Computed values

compound	space group	system	functional	remark	result	measured
Nb2Co2In	P4/mbm	-	PET-OMat-S (machine-learned potential)	-	lowest Γ-point phonon frequency excluding acoustic modes (imaginary reported as negative) 92.93 cm⁻¹	-
cubic HfCoNi₄	F4̄3m, cubic	-	GGA-PBEsol	-	a 6.598 Å	-
tetragonal Ca₂Au₄AgGa₃	P4̄m2, tetragonal	-	DFT-LDA	doubtful: it includes the strain energy of another functional's geometry	formation energy per atom -0.54 eV atom⁻¹	-
orthorhombic CaO₃	Aea2, orthorhombic	-	HSE	-	a 5.786 Å; lattice parameter b 6.054 Å; unit-cell edge length c 5.612 Å; volumetric mass density 2.975 g/cm³; avg. NN distance rNN 1.670 Å; mean bond length at the Ca site for 12-fold coordination 2.659 Å	-
monoclinic MnFeCo₅	P2/m, monoclinic	-	HSE	-	electronic density of states near the Fermi level (within about 0.4 eV) 0.319 states/eV per atom; DOS spin polarization near EF -34.94 %; maximum local spin moment 3.469 μ_B	-
CrRh3	Pm-3m	Mo substituting for Cr, 1 in 8	r²SCAN	-	a 3.791 Å; mean dopant–neighbour distance over the 12 closest atoms 2.683 Å; ΔV/V (per-atom volumes) 0.428 %	-
ZrV9Mo2Si4	P1	close pair	r²SCAN	-	electronic density of states near the Fermi level (within about 0.4 eV) 1.003 states/eV per atom	-
Ti4NiCu	P4/mmm	Mn substituting for Ni, 1 in 4	GGA-PBEsol	-	substitutional energy 0.42 eV	-
trigonal SnPt₂SSe₅	P3m1, trigonal	neutral antisite selenium on the platinum sublattice (SePt) (next to 6 Se), 36-atom supercell, referenced to the pure elements	HSE06+D3(BJ)	doubtful: it includes the strain energy of another functional's geometry	E_form 2.09 eV	-
tetragonal Ag₂InGaTe₄	I4̄2m, tetragonal	(100) facet, 6.3 Å thick	HISS	-	calculated direct gap Eg,dir 1.896 eV	AgGa0.5In0.5Te2 (alloy, I-42d): band gap 1.16 eV (film, 295 K, optical absorption edge)
tetragonal La₂YNi	P4mm, tetragonal	(110) facet, 9.8 Å thick	HSE	-	calculated electronic band gap 0.00 eV	-
HfTi7N8	Cmmm	-	r2SCAN+SOC	-	electronic density of states near the Fermi level (within about 0.4 eV) 0.415 states/eV per atom	-
KNa2LaCl6	R3	neutral La-on-Na antisite (site 1 of 2), 30-atom cell	HSE	-	calculated maximum bandgap in the neighbourhood of the Fermi energy 5.453 eV; calculated ε(lowest unoccupied) − ε(highest occupied) 0.865 eV	-
rhombohedral Ni3Se2	R32	(10-10) surface, 5.1 Å film	HSEsol	doubtful: it includes the strain energy of another functional's geometry	surface energy σ 0.97 J/m^2	-
D019 Ni₃Sn	-	antimony substitutional on tin (SbSn), 1 out of 6	DFT-LDA	-	electronic density of states near the Fermi level (within about 0.4 eV) 0.836 states/eV per atom	-
cubic Cr₁₂Ir₃Rh	Fm3̄, cubic	-	revTPSS	-	calculated electronic band gap 0.00 eV	-
InAl4As3Sb2	Imm2	(010) surface, 6.3 Å film	HSE12s	-	ionization potential (IP) 5.29 eV	-
LaPt	Cmcm	(100) surface, 3.9 Å film	GGA-PBEsol	-	calculated electronic band gap 0.00 eV	bulk LaPt (Cmcm): band gap 0 eV (a metal, no gap)
beta1-trinickel silicide	-	bismuth substitutional on nickel (BiNi), 1 out of 24	r²SCAN	-	a 3.522 Å; mean dopant–neighbour distance over the 12 closest atoms 2.623 Å; ΔV/V (per-atom volumes) 5.056 %	-
NiC4N2H8O4	C2/m	sheet, 2 layers	r2SCAN+rVV10	-	average electron effective mass 2.83 m₀	-
monoclinic tantalum ditelluride	C2/m, monoclinic	titanium substitutional on tantalum (TiTa) (site 1 of 2), 1 out of 9	MACE-MPA-0 (machine-learned potential)	doubtful: it includes the strain energy of another functional's geometry	substitutional energy -0.79 eV	-
monoclinic AuAlS₂	C2/c, monoclinic	(001) facet, 11.7 Å thick	r²SCAN	-	ionization potential (IP) 5.81 eV	-
Nb3PtS8	P-3m1	-	GFN1-xTB (tight binding)	-	electronic density of states near the Fermi level (within about 0.4 eV) 0.943 states/eV per atom; maximum phonon frequency at Γ (simulation cell) 324.4 cm⁻¹	-
Cd5HgS3Se3	P3m1	-	HSE	-	calculated maximum bandgap in the neighbourhood of the Fermi energy 1.052 eV; calculated ε(lowest unoccupied) − ε(highest occupied) 1.052 eV	-